Computed values

Calculations on rhombohedral LaScAu4Zn2 (No. 166) with r2SCAN yield a volume of 19.9 Å³ per atom. With r2SCAN, we obtain for cubic VRu2Zn (No. 225) a volume of 13.2 Å³ per atom. With r2SCAN+rVV10, we obtain for monoclinic C11H18O3S2 (No. 5) a volume of 8.8 Å³ per atom. Calculations on Sc6In5Al (Cmmm) with r2SCAN yield a volume of 21.8 Å³ per atom. Calculations on ZrFeCoSn (F-43m) with r2SCAN yield a volume of 15.6 Å³ per atom. With r2SCAN, we obtain for orthorhombic MgPd6Ag5 (No. 65) a volume of 15.9 Å³ per atom. Calculations on tetragonal CaCr4C4 (No. 87) with r2SCAN yield a volume of 10.8 Å³ per atom. With r2SCAN, we obtain for Li14MgSi4 (I-42d) a volume of 15.9 Å³ per atom. Calculations on orthorhombic Na5TcO4F2 (No. 38) with r2SCAN yield a volume of 14.1 Å³ per atom. Calculations on tetragonal RbKMg2P2 (No. 99) with r2SCAN+rVV10 yield a volume of 25.5 Å³ per atom. With r2SCAN, we obtain for Rh5ZnB2 (Immm) a volume of 12.1 Å³ per atom. Calculations on orthorhombic La4Sb3O4 (No. 38) with r2SCAN yield a volume of 23.6 Å³ per atom. Calculations on Sc6Fe (Pnma) with r2SCAN yield a volume of 22.8 Å³ per atom. With r2SCAN+rVV10, we obtain for orthorhombic Ba3Bi2O (No. 55) a volume of 35.0 Å³ per atom. With r2SCAN+U, we obtain for orthorhombic Tl2NpF6 (No. 63) a volume of 17.4 Å³ per atom. With r2SCAN+rVV10, we obtain for rhombohedral BiIn4SnSe8 (No. 160) a volume of 28.9 Å³ per atom. Calculations on orthorhombic Y2NiAl2 (No. 71) with r2SCAN yield a volume of 20.9 Å³ per atom. Calculations on Li3CeBr6 (C2) with r2SCAN+U yield a volume of 27.9 Å³ per atom. Calculations on monoclinic Tl2AlPu3O12 (No. 12) with r2SCAN yield a volume of 16.6 Å³ per atom. With r2SCAN+rVV10, we obtain for monoclinic Bi4MnS7 (No. 12) a volume of 24.2 Å³ per atom. Experimentally, Bi4MnS7 (C2/m) has a volume of 24.44 Å³/atom (293 K, diffraction). With r2SCAN, we obtain for CaNi5Sb3 (Cmcm) a volume of 17.3 Å³ per atom. With r2SCAN, we obtain for triclinic InGa3Sn (No. 2) a volume of 22.1 Å³ per atom. Calculations on BaCaCo2F8 (P-1) with r2SCAN+U yield a volume of 14.7 Å³ per atom. With r2SCAN, we obtain for monoclinic Sc3CoBi (No. 11) a volume of 21.8 Å³ per atom. With r2SCAN, we obtain for orthorhombic AuScGeS3 (No. 63) a volume of 20.9 Å³ per atom. Calculations on cubic Au2HfAl (No. 225) with r2SCAN yield a volume of 17.8 Å³ per atom. With r2SCAN, we obtain for Sr3NiGa2 (Pnma) a volume of 29.9 Å³ per atom. With r2SCAN, we obtain for monoclinic Ir3Ge4 (No. 12) a volume of 17.6 Å³ per atom. Calculations on MnNi9Si2 (P4/mmm) with r2SCAN yield a volume of 10.7 Å³ per atom. With r2SCAN+rVV10, we obtain for monoclinic Tl2Mn2VTe6 (No. 12) a volume of 29.5 Å³ per atom. Calculations on orthorhombic AgCuSe (silver copper selenide) (No. 62) with r2SCAN yield a volume of 19.2 Å³ per atom. Measurements on AgCuSe (Pmmn) find a volume of 17.57 Å³/atom (diffraction). Calculations on hexagonal ThRh2Ga (No. 194) with r2SCAN yield a volume of 18.8 Å³ per atom.